First-principles data

LiBaGaP$_{2}$ (I-4m2) by HSE06@PBE -> theoretical smallest direct gap 1.139 eV
Al4P3Sb (R3m) by PET-OMAD-S (machine-learned potential) -> formation energy -0.41 eV/atom
Ta4MoS10, sheet, +1.6% biaxial strain in its plane by CHGNet 0.3.0 (machine-learned potential) -> energy relative to the unstrained cell 5.000 meV/atom, mean in-plane stress, positive in tension 1.513 N/m
MnSiN$_{2}$ (Pna2$_{1}$) by DFT (PBEsol) -> volume 10.4 Å³/atom [lab value: volume 10.83 Å³/atom (diffraction)]
BiSb$_{3}$Se$_{2}$Te$_{4}$ (Cm), biaxially strained by +1.6% in the (001) plane, cell otherwise fixed by HSE06@PBE (remark: doubtful: the step to a band edge, which was taken from another method's bands, may not hold here) -> theoretical smallest direct gap 0.184 eV
AlTaO$_{4}$ (P-6m2) by PBE+D3(BJ) -> density 6.674 g/cm³, mean distance to the nearest neighbour 2.016 Å, lattice constant a 2.924 Å, lattice constant c 18.28 Å, mean distance from the O site to its 3 nearest neighbours 2.017 Å [lab value: AlTaO4 (alumotantite, Pbcn): density 7.47 g/cm³]
K$_{3}$TaNb$_{2}$O$_{9}$ (Cmmm), uniaxially strained by -1% along [010] by PET-OMat-S+D3(BJ) (machine-learned potential) -> energy relative to the unstrained cell 1.053 meV/atom, uniaxial stress, positive in tension -2.600 GPa
SnGe$_{2}$N$_{4}$ (Imma), (001) biaxial strain, ε = +1% by DFT (LDA) -> electron effective mass 0.15 m_e
Ge5Si (Imm2), +1.5% biaxial strain in the (001) plane by Tersoff (force field) -> volume 22.6 Å³/atom
Rb$_{4}$HCl$_{3}$ (P4/mmm), (100) biaxial strain, ε = -0.5% by DFT (PBEsol) -> volume 33.2 Å³/atom
Ga$_{4}$Al$_{2}$P$_{3}$As$_{3}$ (P3m1), +1% [11-20] uniaxial strain, lateral dimensions fixed by DFT (LDA) -> electron effective mass 0.10 m_e
Cd3TeO6 (P21/c), +1.5% biaxial strain in the (010) plane by DFT (PBEsol) -> electron effective mass 0.16 m_e
GdRu2Ge2 (I4/mmm) by DFT (r2SCAN) -> magnetic moment 1.44 μB/atom [lab value: saturation moment per atom 1.4 μB (in a saturating field, 2 K, vibrating-sample magnetometry)]
InGa$_{2}$N$_{3}$ (P3m1) by DFT (LDA) -> hole mass (harmonic mean over directions) 0.309 m_e
Rb$_{2}$MgFeF$_{6}$ (R-3m) by PBE+U -> lattice constant a 6.070 Å, lattice constant c 29.36 Å
YCu$_{2}$InO$_{4}$ (P-3m1) by MACE-MPA-0 (machine-learned potential) -> formation energy -1.88 eV/atom
kagome FeSn by DFT (r2SCAN) (remark: not the ground state; doubtful) -> formation energy 0.05 eV/atom
MnFeAl$_{12}$ (Amm2) by DFT (PBE) -> volume 15.2 Å³/atom
Sn$_{3}$Ge$_{5}$Se$_{7}$Te (Pm) by rev-vdW-DF2 -> lattice constant a 8.899 Å, lattice constant b 4.042 Å, lattice constant c 11.38 Å, density 5.675 g/cm³, mean distance to the nearest neighbour 2.649 Å, β of the conventional cell 90.30 °
Mn2Ni4InGa (R-3m), -2.4% uniaxial strain along [1-100] by DFT (PBEsol) -> volume 12.4 Å³/atom
MgPb$_{3}$V$_{2}$O$_{9}$ (Cm) by DFT (r2SCAN) -> magnetic moment 0.00 μB/atom
MgZnW2O8 (P2), -0.5% uniaxial strain along [001] by DFT (PBEsol) -> longest distance from Mg to its first shell of neighbours 2.142 Å, mean transverse strain 0.162 %
SnGe$_{2}$SiO$_{8}$ (P2/m), (001) biaxial strain, ε = -0.5% by rigid-ion Morse (force field) -> energy relative to the unstrained cell 0.685 meV/atom, mean in-plane stress, positive in tension -2.256 GPa
TiAl$_{2}$ (Cmmm), uniaxially strained by +2.25% along [001] by MEAM (force field) (remark: without LO-TO splitting) -> highest zone-center phonon 367 cm-1
VS2 (P-3m1) by rev-vdW-DF2 -> bulk modulus 51 GPa
LaB$_{5}$P (P4mm) by MACE-MPA-0 (machine-learned potential) -> bulk modulus 174 GPa
YNb (P-6m2) by DFT (r2SCAN) -> volume 23.7 Å³/atom
Ge$_{3}$N$_{4}$ (I-43d) by DFT (LDA) -> volume 10.9 Å³/atom
Nb$_{2}$TiRe (P2/m), (001) biaxial strain, ε = -1.2% by DFT (PBEsol) (remark: without LO-TO splitting) -> highest zone-center phonon 257 cm-1
YPb$_{2}$TaO$_{6}$ (P4/mmm) by HSE06@PBE -> theoretical smallest direct gap 3.221 eV
NiCu$_{2}$AuSn$_{2}$ (I4mm) by PET-OMat-S (machine-learned potential) (remark: without LO-TO splitting) -> highest zone-center phonon 218 cm-1
Y$_{2}$Sc$_{3}$N$_{5}$ (C2/m), uniaxially strained by -1.6% along [100] by MACE-MPA-0 (machine-learned potential) -> volume 12.8 Å³/atom